{"formula": "cubic MnFe2Si", "sg": "Fm-3m", "measured": "a = 5.663 Å (L2_1 full Heusler, 300 K, powder XRD)", "xc": "DFT (PBEsol)", "length of lattice vector a [Å]": 5.522, "ρ [g/cc]": 7.683, "average nearest-neighbor distance [Å]": 2.391, "average nearest-neighbor distance around Si (CN = 8) [Å]": 2.391}
{"formula": "tetragonal BaAu2Ga2", "sg": "P4/nmm", "xc": "r2SCAN meta-GGA", "length of lattice vector a [Å]": 4.662, "c lattice constant [Å]": 10.49, "ρ [g/cc]": 9.768, "average nearest-neighbor distance [Å]": 2.828, "average nearest-neighbor distance around Ga (CN = 4) [Å]": 2.664}
{"formula": "rhombohedral AlGaSe2Te", "sg": "R3m", "xc": "HSE06+D3", "length of lattice vector a [Å]": 3.841, "c lattice constant [Å]": 29.48, "ρ [g/cc]": 5.057, "average nearest-neighbor distance [Å]": 2.505, "average nearest-neighbor distance around Al (CN = 6) [Å]": 2.654}
{"formula": "tetragonal KCuC2", "sg": "P4_2/mmc", "measured": "a = 4.908 Å (X-ray powder diffraction)", "xc": "HSE06 hybrid DFT", "length of lattice vector a [Å]": 4.924, "c lattice constant [Å]": 7.798, "ρ [g/cc]": 2.225, "average nearest-neighbor distance [Å]": 1.881, "average nearest-neighbor distance around K (CN = 8) [Å]": 3.201}
{"formula": "InGaSSe2", "case": "2D sheet", "xc": "r2SCAN+D3(BJ)", "length of lattice vector a [Å]": 3.877, "average nearest-neighbor distance [Å]": 2.425, "geometric thickness (center to center of the outermost atoms) [Å]": 6.270}
{"formula": "trigonal Ca6Sn2O", "sg": "P-3m1", "xc": "DFT (PBEsol)", "length of lattice vector a [Å]": 6.871, "c lattice constant [Å]": 5.635, "ρ [g/cc]": 3.560, "average nearest-neighbor distance [Å]": 2.610, "avg. NN distance (Ca) [Å]": 2.377}
{"formula": "hexagonal YNi2Sb", "sg": "P6_3/mmc", "xc": "r2SCAN meta-GGA", "length of lattice vector a [Å]": 4.268, "c lattice constant [Å]": 8.870, "ρ [g/cc]": 7.787, "average nearest-neighbor distance [Å]": 2.646, "average nearest-neighbor distance around Y (CN = 14) [Å]": 3.076}
{"formula": "CsCl-type RuSi", "sg": "Pm-3m", "measured": "a = 2.9 Å (α, CsCl type), density 8.5 g/cm³ (β, B2)", "xc": "r2SCAN meta-GGA", "length of lattice vector a [Å]": 2.915, "ρ [g/cc]": 8.657, "average nearest-neighbor distance [Å]": 2.525, "average nearest-neighbor distance around Si (CN = 8) [Å]": 2.525}
{"formula": "rhombohedral Hf3Te2Se", "sg": "R32", "xc": "r2SCAN meta-GGA", "length of lattice vector a [Å]": 6.363, "c lattice constant [Å]": 11.30, "ρ [g/cc]": 10.93, "average nearest-neighbor distance [Å]": 2.818, "average nearest-neighbor distance around Hf (CN = 6) [Å]": 2.839}
{"formula": "hexagonal WAl5", "sg": "P6_322", "measured": "WAl5 (P63): density 5.742 g/cm³ (X-ray)", "xc": "r2SCAN meta-GGA", "length of lattice vector a [Å]": 4.869, "c lattice constant [Å]": 8.833, "ρ [g/cc]": 5.838, "average nearest-neighbor distance [Å]": 2.738, "average nearest-neighbor distance around W (CN = 12) [Å]": 2.773}
{"formula": "monoclinic Ni3Cu", "sg": "C2/m", "xc": "DFT (PBEsol)", "length of lattice vector a [Å]": 8.176, "unit cell dimension b [Å]": 2.462, "c lattice constant [Å]": 4.274, "ρ [g/cc]": 9.395, "average nearest-neighbor distance [Å]": 2.448, "lattice angle β of the conventional cell [deg]": 100.1}
{"formula": "Ba2CaIn2Sb4", "sg": "C2/m", "xc": "r2SCAN meta-GGA", "length of lattice vector a [Å]": 17.13, "unit cell dimension b [Å]": 4.750, "c lattice constant [Å]": 8.083, "ρ [g/cc]": 5.516, "average nearest-neighbor distance [Å]": 3.061, "lattice angle β of the conventional cell [deg]": 109.2}
{"formula": "PbAt2", "case": "2D sheet, 180°-twisted bilayer with At directly above non-interfacial At", "xc": "r2SCAN+rVV10", "length of lattice vector a [Å]": 4.612, "average nearest-neighbor distance [Å]": 3.317, "geometric thickness (center to center of the outermost atoms) [Å]": 11.27, "spacing d between monolayer centers in the bilayer [Å]": 7.314}
{"formula": "trigonal Ru3P2", "sg": "P-3m1", "xc": "r2SCAN meta-GGA", "length of lattice vector a [Å]": 3.791, "c lattice constant [Å]": 5.526, "ρ [g/cc]": 8.815, "average nearest-neighbor distance [Å]": 2.319, "average nearest-neighbor distance around P (CN = 7) [Å]": 2.398}
{"formula": "GaAlSeS", "case": "2D sheet, 180°-twisted bilayer, Se-on-Se stacking", "xc": "HSE06+D3", "length of lattice vector a [Å]": 3.666, "average nearest-neighbor distance [Å]": 2.385, "geometric thickness (center to center of the outermost atoms) [Å]": 12.76, "spacing d between monolayer centers in the bilayer [Å]": 8.074}
{"formula": "tetragonal Ta2Si", "sg": "I4/mcm", "measured": "a = 6.1 Å (tetragonal), density 13.54 g/cm³ (tetragonal, theoretical density)", "xc": "r2SCAN meta-GGA", "length of lattice vector a [Å]": 6.172, "c lattice constant [Å]": 5.044, "ρ [g/cc]": 13.48, "average nearest-neighbor distance [Å]": 2.595, "average nearest-neighbor distance around Ta (CN = 15) [Å]": 3.016}
{"formula": "tetragonal Ti4Co", "sg": "I4/m", "xc": "r2SCAN meta-GGA", "length of lattice vector a [Å]": 7.083, "c lattice constant [Å]": 3.053, "ρ [g/cc]": 5.430, "average nearest-neighbor distance [Å]": 2.571, "average nearest-neighbor distance around Co (CN = 8) [Å]": 2.571}
{"formula": "CdI2-type HfS2", "measured": "a = 3.63, c = 5.86 Å (1T layered), density 6.03 g/cm³ (hexagonal, theoretical density)", "xc": "r2SCAN+D3(BJ)", "length of lattice vector a [Å]": 3.629, "c lattice constant [Å]": 5.878, "ρ [g/cc]": 6.008, "average nearest-neighbor distance [Å]": 2.540, "average nearest-neighbor distance around Hf (CN = 6) [Å]": 2.540}
{"formula": "MoIr2Co", "sg": "Ama2", "xc": "r2SCAN meta-GGA", "length of lattice vector a [Å]": 4.333, "unit cell dimension b [Å]": 9.415, "c lattice constant [Å]": 5.379, "ρ [g/cc]": 16.32, "average nearest-neighbor distance [Å]": 2.624, "average nearest-neighbor distance around Mo (CN = 12) [Å]": 2.690}
{"formula": "trigonal Pt2In3", "sg": "P-3m1", "measured": "a = 4.53, c = 5.51 Å (D5_13)", "xc": "r2SCAN meta-GGA", "length of lattice vector a [Å]": 4.569, "c lattice constant [Å]": 5.585, "ρ [g/cc]": 12.08, "average nearest-neighbor distance [Å]": 2.737, "average nearest-neighbor distance around Pt (CN = 11) [Å]": 2.917}
{"formula": "tetragonal CoSn2", "sg": "I4/mcm", "measured": "a = 6.365, c = 5.457 Å (diffraction)", "xc": "DFT (PBEsol)", "length of lattice vector a [Å]": 6.280, "c lattice constant [Å]": 5.398, "ρ [g/cc]": 9.248, "average nearest-neighbor distance [Å]": 2.701, "average nearest-neighbor distance around Sn (CN = 15) [Å]": 3.121}
{"formula": "wurtzite InAs", "sg": "P6_3mc", "measured": "a = 4.274 Å (wurtzite); InAs (cubic -43m, F-43m): density 5672 kg/m³", "xc": "r2SCAN meta-GGA", "length of lattice vector a [Å]": 4.311, "c lattice constant [Å]": 7.084, "ρ [g/cc]": 5.526, "average nearest-neighbor distance [Å]": 2.643, "average nearest-neighbor distance around In (CN = 4) [Å]": 2.646}
{"formula": "Sc3Ru2Co", "sg": "Cmmm", "xc": "DFT (PBEsol)", "length of lattice vector a [Å]": 4.437, "unit cell dimension b [Å]": 13.28, "c lattice constant [Å]": 3.146, "ρ [g/cc]": 7.093, "average nearest-neighbor distance [Å]": 2.700, "average nearest-neighbor distance around Co (CN = 8) [Å]": 2.710}
{"formula": "KAu2P", "sg": "I-42d", "xc": "r2SCAN meta-GGA", "length of lattice vector a [Å]": 5.794, "c lattice constant [Å]": 14.57, "ρ [g/cc]": 6.302, "average nearest-neighbor distance [Å]": 2.645, "average nearest-neighbor distance around P (CN = 4) [Å]": 2.334}
{"formula": "tetragonal Mn2FeGa", "sg": "P4/mmm", "xc": "DFT (PBEsol)", "length of lattice vector a [Å]": 3.816, "c lattice constant [Å]": 3.181, "ρ [g/cc]": 8.437, "average nearest-neighbor distance [Å]": 2.484, "average nearest-neighbor distance around Ga (CN = 12) [Å]": 2.556}
{"formula": "Ti2PSe2", "case": "2D sheet, bilayer, 0° twist, Se atop Ti", "xc": "r2SCAN+D3(BJ)", "length of lattice vector a [Å]": 3.502, "average nearest-neighbor distance [Å]": 2.501, "geometric thickness (center to center of the outermost atoms) [Å]": 15.02, "spacing d between monolayer centers in the bilayer [Å]": 9.073}
{"formula": "orthorhombic AgCuCoSn", "sg": "Pmmm", "xc": "r2SCAN meta-GGA", "length of lattice vector a [Å]": 3.504, "unit cell dimension b [Å]": 3.960, "c lattice constant [Å]": 4.254, "ρ [g/cc]": 9.820, "average nearest-neighbor distance [Å]": 2.644, "average nearest-neighbor distance around Ag (CN = 12) [Å]": 2.768}
{"formula": "CaMgSbI", "case": "2D sheet, bilayer, 0° twist, I atop Ca", "xc": "HSE06+D3", "length of lattice vector a [Å]": 4.607, "average nearest-neighbor distance [Å]": 2.988, "geometric thickness (center to center of the outermost atoms) [Å]": 25.50, "spacing d between monolayer centers in the bilayer [Å]": 14.50}
{"formula": "hexagonal FeGe", "sg": "P6/mmm", "measured": "a = 4.983, c = 4.049 Å (B35 (CoSn-type) kagome, above CDW transition, single crystal, 150 K, synchrotron single-crystal XRD)", "xc": "DFT (PBEsol)", "length of lattice vector a [Å]": 4.914, "c lattice constant [Å]": 3.987, "ρ [g/cc]": 7.675, "average nearest-neighbor distance [Å]": 2.449, "average nearest-neighbor distance around Fe (CN = 10) [Å]": 2.453}
{"formula": "monoclinic AgAuO2", "sg": "P2/m", "case": "1/1 superlattice", "xc": "r2SCAN+D3(BJ)", "remark": "doubtful: two programs disagree under rev-vdW-DF2", "length of lattice vector a [Å]": 6.102, "c lattice constant [Å]": 6.263, "lattice angle β of the conventional cell [deg]": 101.0}
{"formula": "MgCd2Ga", "sg": "Cmcm", "xc": "DFT (PBEsol)", "remark": "doubtful: differences from other cells or methods may come from unequal k-meshes, smearings or other settings", "length of lattice vector a [Å]": 3.137, "unit cell dimension b [Å]": 11.10, "c lattice constant [Å]": 9.204, "average nearest-neighbor distance [Å]": 2.900, "average nearest-neighbor distance around Ga (CN = 11) [Å]": 2.967}
{"formula": "rhombohedral Ba3PtPd8", "sg": "R-3m", "xc": "r2SCAN meta-GGA", "length of lattice vector a [Å]": 5.594, "c lattice constant [Å]": 27.04, "ρ [g/cc]": 9.915, "average nearest-neighbor distance [Å]": 2.848, "average nearest-neighbor distance around Pd (CN = 6) [Å]": 2.774}